Y₄O (No. 221) | MACE-MPA-0 (machine-learned potential) | volume per atom 25 Å3/atom
Mg₂HgZnSe₄ (No. 115) | PBEsol (remark: doubtful: two programs disagree under PBEsol) | mean κ_lat (T = 300 K) 2.037 W m-1 K-1 | in-plane (⊥ c) lattice thermal conductivity at 300 K 2.640 W m-1 K-1 | mean phonon thermal conductivity κ_ph at 300 K, excluding phonon-isotope scattering 2.092 W m-1 K-1
GaMoO4F (P4/nmm) | HSE06 | ΔH_f -2.1 eV per atom
CoFe₃Cu (No. 10) | PET-OMat-S (machine-learned potential) | ω_max(Γ) of the simulation cell 296.0 cm⁻¹ | energy of mixing ΔE_mix (reference states: CoCu₄ and CoFe₄, both in space group R3̄m) 18.23 meV/atom
Sr2IrRuFe2Ge4 (C222) | PBEsol+DMFT | largest screened d-shell local moment in the paramagnetic phase 1.069 μB | largest instantaneous d-electron local moment 1.984 μB | quasiparticle mass renormalization 2.015
gamma-Ge₃N₄, -2% [001] uniaxial strain | r²SCAN | min. optical phonon freq. at Γ (imag. as negative) 146.7 cm⁻¹
Rb₄CdP₂ (No. 166) | PBEsol | average electron effective mass 0.26 m₀
KAs₄O₆I (No. 191) | r²SCAN | volume per atom 19 Å3/atom; vs measured: volume 18.35 Å³/atom (diffraction)
KOsF₆ (No. 166) | r²SCAN | maximum local spin moment 1.672 μB
CoGeSi (F-43m) | PBEsol+DMFT | largest screened d-shell local moment in the paramagnetic phase 0.052 μB | largest instantaneous d-electron local moment 1.300 μB | quasiparticle mass renormalization 1.138
V₂Se₅ (No. 15) | HSE06 (remark: doubtful) | ΔH_f -0.8 eV per atom
Pb₄S₂SeTe (No. 119), 1 GPa | HISS | volume per atom 29 Å3/atom
BaMgBiF (P4/nmm), -2% biaxial strain in the (001) plane | PBEsol | volume per atom 26 Å3/atom
B1 GaN, +1% [001] uniaxial strain | PBEsol | min. optical phonon freq. at Γ (imag. as negative) 183.3 cm⁻¹ | mean κ_lat (T = 300 K) 8.312 W m-1 K-1 | in-plane (⊥ c) lattice thermal conductivity at 300 K 8.387 W m-1 K-1 | c-axis phonon thermal conductivity κ_ph at T = 300 K 8.162 W m-1 K-1 | mean phonon thermal conductivity κ_ph at 300 K, excluding phonon-isotope scattering 8.354 W m-1 K-1; vs measured: GaN (P63mc): thermal conductivity 2 W/(cm K) (single crystal, 1e+18 carriers per cm³, in the basal plane, 298 K, n-type, laser flash); unstrained GaN (P63mc): thermal conductivity 200 W/(m K) (along c); unstrained GaN (wurtzite, P63mc): thermal conductivity 230 W/(m K) (298 K)
Pt8Pd (I4/mmm) | r2SCAN+D3(BJ)-ATM+SOC | ΔH_f 0.0 eV per atom
Hf₂MoN₃ (No. 71) | LDA | density of states within about 0.2 eV of the Fermi energy 0.360 states/eV per atom